Computed values

formula, space group, system, expt., method, remark, result
ordered Zr0.5Ti0.5H, No. 6, "biaxially strained by +1.5% in the (001) plane, cell otherwise fixed", -, DFT-PBEsol, -, density of states within about 0.4 eV of the Fermi level 0.659 states/eV per atom
Ir2GaPb, No. 187, -, -, DFT-r2SCAN, doubtful, density of states within about 0.2 eV of the Fermi level 0.396 states/eV per atom
Ti3Cu2Al, No. 59, "under uniaxial strain of +2.4% in the [010] direction, other dimensions fixed", -, EAM (force field), doubtful: it relaxed to a cell whose proportions differ from the given one's by over 8%, "energy relative to the unstrained cell 2.569 meV/atom; uniaxial stress, positive in tension 2.103 GPa"
ZrN, Fm-3m, on the lattice of NbN, "unstrained ZrN (Fm-3m): C11 = 471 GPa (295 K, neutron scattering), C12 = 88 GPa (295 K, neutron scattering), C44 = 138 GPa (295 K, neutron scattering); unstrained ZrN (cubic rocksalt, Fm-3m): shear modulus = 157 GPa; unstrained ZrN (fcc, Fm-3m): Young's modulus = 510 GPa", PET-OMat-S (machine-learned potential), -, shear modulus (Hill average) 162.8 GPa; Young's modulus (Hill average) 425.9 GPa; elastic constant C11 766.6 GPa; elastic constant C12 170.6 GPa; elastic constant C44 106.0 GPa
Cr4OSe3Cl4, Pmm2, -, -, DFT-PBE, doubtful, density of states within about 0.4 eV of the Fermi level 0.252 states/eV per atom; spin polarisation near the Fermi level 93.66 %
C5Si11, No. 6, -, -, DFT-r2SCAN, -, theoretical band gap 0.0 eV
Co3Fe, No. 221, -, -, MACE-MPA-0 (machine-learned potential), -, longitudinal speed of sound in a polycrystal 4.950 km/s; transverse speed of sound in a polycrystal 2.349 km/s; elastic Debye temperature 350.5 K
CoAgNi, P3m1, "-2.25% uniaxial strain along [0001], other dimensions held", -, rev-vdW-DF2, doubtful, "density of states within about 0.4 eV of the Fermi level 1.135 states/eV per atom; largest spin moment on one atom 1.696 μB; energy relative to the unstrained cell 5.617 meV/atom; uniaxial stress, positive in tension -6.292 GPa"